Compound, Symmetry, Case, Functional, Remark, Result, experiment
Ruddlesden–Popper Sr3Ti2O7, -, +1% biaxial strain in the (001) plane, PBE, -, lattice constant a 3.974 Å; lattice constant c 20.33 Å; density 4.867 g/cm³; mean distance to the nearest neighbour 2.126 Å; shortest distance from O to its first shell of neighbours 1.952 Å; longest distance from O to its first shell of neighbours 1.992 Å, "unstrained Sr3Ti2O7 (I4/mmm): a = 3.899, c = 20.4 Å (diffraction)"
RuCoVSi6, P3m1, -, PET-OMat-S (machine-learned potential), -, bulk modulus 143 GPa, -
BaPbZr2O6, Amm2, -, SevenNet-0 (machine-learned potential), -, lowest optical phonon at the zone centre (negative if imaginary) -41.73 cm⁻¹, -
bcc antimony, -, -, PBEsol, -, density 7.821 g/cm³; mean distance to the nearest neighbour 3.226 Å; lattice constant a 3.725 Å; mean distance from the Sb site to its 10 nearest neighbours 3.326 Å, "Sb (antimony, A7 (arsenic type), R-3m): density 6.7 g/cm³"
Ru2Co, C2/c, -, TPSS, doubtful: it includes the strain energy of another functional's geometry, formation energy 0.10 eV/atom, -
WS2, -, "sheet, on the lattice of WSe2", PBE0@PBE, -, theoretical smallest direct gap 2.395 eV, -
KMn4Sn2, I4/mcm, -, PBE, -, lattice constant a 8.512 Å; lattice constant c 7.722 Å, -
ordered Cd1.5Mg0.5CuO3, P31m, -, HSE06, -, magnetic moment 0.17 μB/atom, -
Li2PbPAs, P4mm, -, PBEsol, -, volume 21.0 Å³/atom, -
TaMoN2, P-6m2, -, PBE, -, lattice constant a 2.915 Å; lattice constant c 11.38 Å; density 12.09 g/cm³; mean distance to the nearest neighbour 2.197 Å, -
GeZrO4, Cmmm, -, MACE-MPA-0 (machine-learned potential), -, bulk modulus 196 GPa, GeZrO4 (I41/a): bulk modulus 238 GPa
FeNi3, I4/mmm, -, PBE, -, magnetic moment 1.15 μB/atom, "FeNi3 (Cu3Au type, Pm-3m): saturation moment per atom 1.2 μB (ordered, approximate)"
SnSb7, R3m, -0.5% uniaxial strain along [11-20], PBE, -, "density of states within about 0.2 eV of the Fermi level 0.328 states/eV per atom; energy relative to the unstrained cell 0.086 meV/atom; uniaxial stress, positive in tension -0.276 GPa", -
TaPtTe4, P2/m, -, RPBE, -, theoretical band gap 0.00 eV, -
dinickel germanide (Ni2Ge), P63/mmc, at 1.5 GPa, LDA (VWN), -, density of states within about 0.2 eV of the Fermi level 0.608 states/eV per atom, -
SrMn2O4, C2/c, "+1.5% uniaxial strain along [100], other dimensions held", PBE, -, magnetic moment 0.00 μB/atom, -
MnCr2TiO6, R3, -, PBEsol, -, formation energy -2.22 eV/atom, -
VAlO3, R32, +1.5% biaxial strain in the (0001) plane, AM05, "doubtful: the average over energy may be far from the value at the Fermi level itself, and can even change the other way", density of states within about 0.2 eV of the Fermi level 0.482 states/eV per atom, -
Hf4S5Te3, Pm, -, LDA, -, density of states within about 0.4 eV of the Fermi level 0.163 states/eV per atom, -
ordered TiSi0.5Ge0.5, P2/m, -2.4% uniaxial strain along [100], PBEsol, -, volume 14.6 Å³/atom, -
LiMgAuSn, F-43m, -, PW91, -, formation energy -0.41 eV/atom, -
PbHgSeTe, Pmm2, -, PBE, without LO-TO splitting, highest zone-center phonon 127 cm-1, -
MoSSe, P-3m1, +1.5% uniaxial strain along [0001], PBE+D3(BJ), -, lowest optical phonon at the zone centre (negative if imaginary) 28.98 cm⁻¹, -
Sn2Ge3Si7, Cm, -, GFN1-xTB (tight binding), -, volume 23.9 Å³/atom, -
ZrHfGeN, R3m, -, PBEsol, -, volume 15.3 Å³/atom, -
willemite-II silicon nitride, -, +1% biaxial strain in the (001) plane, r2SCAN+rVV10, -, theoretical band gap 4.59 eV, unstrained Si3N4 (amorphous): band gap 5.0 eV (298 K)
ordered Sn0.75Si0.25, P-4m2, -, r2SCAN, -, bulk modulus 52 GPa, -
W3Cr3Ga2, Pmm2, on the lattice of V3Cr3Ga2, PBE, -, mean distance to the nearest neighbour 2.392 Å; mean distance from the W site to its 14 nearest neighbours 2.732 Å, -
ordered Cd0.5Hg0.5Se, P-4m2, -, PBE0, -, theoretical smallest direct gap 0.918 eV, -
GeBi2S2Te2, -, 2D form, PBE, doubtful: the gap is so narrow that the bands may be crossed or inverted, theoretical smallest direct gap 0.327 eV, -
Pb3ZrTi2O9, Cmmm, at 2.5 GPa, r2SCAN, -, lattice constant a 5.649 Å; lattice constant b 16.93 Å; lattice constant c 4.015 Å; density 8.240 g/cm³; mean distance to the nearest neighbour 2.085 Å; shortest distance from Pb to its first shell of neighbours 2.516 Å, -
CuPt-ordered In0.5Ga0.5As, R3m, -1.5% biaxial strain in the (0001) plane, PET-OMAD-S (machine-learned potential), -, volume 25.0 Å³/atom, -